ZrMo2O8 (space group P-3m1) by PBE0@PBE → calculated band gap 5.62 eV
Ta3Al3C5 (space group P63/mmc, no. 194) by r2SCAN meta-GGA → density 9.298 g/cm³, mean distance to the nearest neighbour 2.083 Å, lattice constant a 3.251 Å, lattice constant c 26.69 Å, mean distance from the Ta site to its 6 nearest neighbours 2.296 Å
SnSiSe4 (space group I-4, no. 82) by GLLB-SC (remark: doubtful) → mean electron effective mass 0.86 electron masses
Ge5Si3 (space group Cm) by DFT (PBEsol) (remark: doubtful) → mean electron effective mass 0.13 electron masses
LiMn2InTe4 (space group I-42m) by DFT (PBE) → volume 32.1 Å³ per atom
isoferroplatinum (Pt3Fe) by MACE-MPA-0 (machine-learned potential) (remark: not the ground state; without LO-TO splitting) → highest zone-center phonon frequency 184 cm⁻¹
Hf2WMo3N6 (space group P3m1, no. 156), at a pressure of 6 GPa by r2SCAN meta-GGA → density of states within about 0.4 eV of the Fermi level 0.336 states/eV per atom
WMnCo2P2 (space group Pmn21, no. 31), (100)-plane biaxial strain: +1% by MACE-MPA-0 (machine-learned potential) → volume 11.7 Å³ per atom
cubic LiWO3 (space group Pm-3m, no. 221) by DFT (PBEsol) → volume 11.5 Å³ per atom
InGaS2, sheet, +2% biaxial strain in its plane by DFT-LDA → lowest optical phonon at the zone centre (negative if imaginary) 54.03 cm⁻¹
InGa3Al2N6 (space group Cm, no. 8) by WC → calculated smallest direct gap 1.663 eV
nickel (Ni) by r²SCAN+rVV10 → net magnetic moment 0.72 μB per atom [observed: saturation moment per atom 0.62 μB (ground state)]
ZrTi3Se8 (space group P-4m2), +2% biaxial strain in the (100) plane by DFT (PBEsol) → lattice constant c 10.51 Å, density 5.166 g/cm³, mean distance to the nearest neighbour 2.522 Å, shortest distance from Ti to its first shell of neighbours 2.484 Å, longest distance from Ti to its first shell of neighbours 2.606 Å, strain normal to the (100) plane -0.481 %
NbMoO5 (space group Amm2), -1% biaxial strain in the (010) plane by DFT (PBEsol) (remark: doubtful) → net magnetic moment 0.09 μB per atom
TiCu (space group P4/mmm, no. 123) by DFT (PBEsol) → net magnetic moment 0.43 μB per atom
Pb2SnTiO6 (space group Amm2) by DFT (PBE) → formation energy -1.83 eV per atom
GaB3N2Sb2 (space group Pmm2) by HSE03 → calculated band gap 0.00 eV
L12 ScIn3 by DFT-LDA → formation energy -0.41 eV per atom
Ti3ReS5Se3 (space group P3m1, no. 156) by optB88-vdW → volume 20.2 Å³ per atom
CdZrO2Se (space group P4/mmm, no. 123) by PET-OMat-S (machine-learned potential) → bulk modulus 90 GPa
KBiTe2 (space group R-3m) by WC → calculated band gap 1.00 eV
tungsten (W) by r2SCAN meta-GGA → density of states within about 0.2 eV of the Fermi level 0.387 states/eV per atom, mean Fermi velocity 8.442 10⁵ m/s, shear modulus (Hill average) 161.5 GPa, Young's modulus (Hill average) 414.8 GPa, elastic constant C11 555.4 GPa, elastic constant C12 202.8 GPa [observed: shear modulus 160.6 GPa (bcc), Young's modulus 400 GPa (bcc), C11 502 GPa (single crystal, 298 K), C12 198 GPa (bcc, single crystal, 298 K)]
InAlSb2 (space group Cm, no. 8) by DFT (PBE) → lattice constant a 6.431 Å, lattice constant b 5.746 Å, lattice constant c 6.407 Å, density 6.156 g/cm³, mean distance to the nearest neighbour 2.855 Å, β of the conventional cell 118.6 °
AgNi (space group P4/mmm) by LDA (VWN) → net magnetic moment 0.13 μB per atom
B2 nickel monoaluminide (space group Pm-3m, no. 221), (001)-plane biaxial strain: +1.5% by DFT (PBE) → density of states within about 0.2 eV of the Fermi level 0.424 states/eV per atom, mean Fermi velocity 7.202 10⁵ m/s
Fe2GaO4 (space group Imma, no. 74), (100)-plane biaxial strain: -0.5% by MACE-MPA-0 (machine-learned potential) → energy relative to the unstrained cell 0.404 meV/atom, mean in-plane stress, positive in tension -1.103 GPa
lonsdaleite germanium, (0001)-plane biaxial strain: +3.6% by GFN1-xTB (tight binding) → volume 25.6 Å³ per atom [observed: unstrained Ge (Fd-3m): volume 22.64 Å³/atom (298 K, diffraction)]
FeNi3B2 (space group Fmm2), -0.75% biaxial strain in the (100) plane by DFT (PBEsol) → net magnetic moment 0.35 μB per atom
BaCaTi2O6 (space group P4/mmm, no. 123), (001)-plane biaxial strain: +0.75% by DFT (PBE) → calculated smallest direct gap 2.059 eV
Ga3Al2P5 (space group I-4m2, no. 119) by LAK → mean electron effective mass 0.35 electron masses
Zr2TiO6 (space group P-3m1, no. 164) by DFT (PBEsol) (remark: doubtful: it includes the strain energy of another functional's geometry) → formation energy -3.29 eV per atom
In3Na5O4 (space group P2, no. 3) by r2SCAN meta-GGA → volume 18.6 Å³ per atom